First-principles data

According to PBE, Y2Ni8GaAl (Cmmm) has a calculated band gap of 0.0 eV.
At the PBEsol level, ordered Ba0.5Ca0.5Al4 (Cmmm) shows a calculated band gap of 0.0 eV.
At the HSE03 level, GaInAs2 (P3m1) shows a calculated band gap of 0.3 eV. Measurements on Ga0.5In0.5As (alloy, F-43m) find a band gap of 0.81 eV.
According to PBEsol, ZnS (P3m1) (-3.6% [0001] uniaxial strain, lateral dimensions fixed) has a calculated band gap of 2.1 eV. Measurements on unstrained ZnS (cubic, F-43m) find a band gap of 3.8 eV (single crystal).
According to HSE06@PBE, K4SbTaO6 (P3) (-3% uniaxial strain along [0001]) has a calculated band gap of 4.4 eV.
According to GW (G0W0 from PBEsol), GaSc5N6 (P-6m2) (under uniaxial strain of +3% in the [0001] direction) has a calculated band gap of 2.2 eV.
At the r2SCAN level, L12 Pd3Au (+2% biaxial strain parallel to (110), zero out-of-plane strain) shows a calculated band gap of 0.0 eV.
According to PBE0@PBE, ordered Mg2Ge0.5Si0.5O4 (P3m1) ((10-10) in-plane biaxial strain of +2.25%) has a calculated band gap of 6.3 eV.
According to LDA, Li2H6SeSO10 (P1) has a calculated band gap of 4.0 eV.
According to GW (G0W0 from PBE), zinc-blende BeO ((111) in-plane biaxial strain of +1.6%) has a calculated band gap of 9.2 eV. As measured, unstrained BeO (P63mc) has a band gap of 10.6 eV.
According to optB88-vdW, ordered In0.5Al0.5P0.5Sb0.5 (Pmm2) (under uniaxial strain of +2.25% in the [100] direction) has a calculated band gap of 0.3 eV.
At the HSE06@PBE level, ordered BeI1.25Br0.75 (P1) shows a calculated band gap of 5.3 eV.
According to LDA, HfMo2N3 (Immm) has a calculated band gap of 0.0 eV.
At the PBEsol level, Pb6S5Se (C2/m) (at 2 GPa) shows a calculated band gap of 0.0 eV.
At the LDA level, ordered In0.5Ga0.5 (Aem2) (under uniaxial strain of +2.4% in the [001] direction) shows a calculated band gap of 0.0 eV.
At the HSEsol level, ScYN2 (P4/mmm) shows a calculated band gap of 0.9 eV.
According to LDA, ordered In0.5Ga0.25Al0.25P (P-4m2) ((001) in-plane biaxial strain of -1%) has a calculated band gap of 1.1 eV. In the lab, unstrained In0.5Ga0.25Al0.25P (alloy, F-43m) shows a band gap of 2.25 eV (disordered alloy, at direct-indirect crossover composition).
According to GW (G0W0 from PBEsol), MoSeTe (R3m) (+2.4% biaxial strain parallel to (0001), zero out-of-plane strain) has a calculated band gap of 0.9 eV.
According to HSE06@PBE, SnBi2Sb2Te7 (P-3m1) (under 1 GPa pressure) (remark: doubtful: the step to a band edge, which was taken from another method's bands, may not hold here) has a calculated band gap of 0.2 eV.
At the PBE+D3 level, CaPbSn2O6 (I-42m) shows a calculated band gap of 1.1 eV.
At the HSE06@PBE level, ordered Ga1.5Al0.5O3 (Cm) (under 7.5 GPa pressure) shows a calculated band gap of 4.5 eV. As measured, Ga1.5Al0.5O3 (alloy, monoclinic beta, C2/m) has a band gap of 5.15 eV (film, XPS energy loss onset).
According to LDA, YSc2P3 (P4/mmm) has a calculated band gap of 0.0 eV.
At the r2SCAN+rVV10 level, Ba2TiMoO6 (P4/mmm) (-3.6% uniaxial strain along [110]) shows a calculated band gap of 0.0 eV.
According to HSE06@PBE, HfGe2SiO8 (C2/m) has a calculated band gap of 4.2 eV.
At the PBEsol level, KLaHf2O6 (Amm2) (under 8 GPa pressure) shows a calculated band gap of 3.5 eV.
At the r2SCAN level, PbSnO2Se (I4mm) (at 3 GPa) shows a calculated band gap of 0.0 eV.
According to HSE06@PBE, cubic double perovskite Sr2ZnWO6 has a calculated band gap of 4.8 eV.
According to r2SCAN+D3(BJ), ordered GeS0.25Se1.75 (C2) ((010) in-plane biaxial strain of +1%) has a calculated band gap of 2.1 eV.
According to GW (G0W0 from PBE), SnO2 (P6222) has a calculated band gap of 3.9 eV. Measurements on SnO2 (P42/mnm) find a band gap of 3.6 eV (0 K).
At the PBE level, magnesite (MgCO3) (R-3c) (+3% biaxial strain in the (11-20) plane) shows a calculated band gap of 4.8 eV.
According to PBE0, ordered ScIn0.5Ga0.5O3 (P-3m1) ((0001) in-plane biaxial strain of +1.6%) has a calculated band gap of 4.2 eV.
At the PBE level, SnH4 (Cmcm) shows a calculated band gap of 0.0 eV.